crystal; space group; method; electronic permittivity by r2SCAN; measured
C2O4Zn; P21/c, #14; DFT (r2SCAN); 3.00; -
Cs2F6Zr; P63mc, #186; DFT (r2SCAN); 2.18; -
Ba2HfSnO6; Fm-3m; DFT (r2SCAN); 4.19; -
cubic double perovskite AgBr6Cs2In; -; DFT (r2SCAN); 4.08; -
BeGeN2; Pna21; DFT (r2SCAN); 4.92; -
O2Sn; Pnma, #62; DFT (r2SCAN); 3.85; O2Sn (P42/mnm): electronic permittivity 4.05 (average over crystal directions)
melilite-type Be2F7LiNa2; -; DFT (r2SCAN); 1.78; -
AgC2Rb; P4/mmm, #123; DFT (r2SCAN); 3.16; -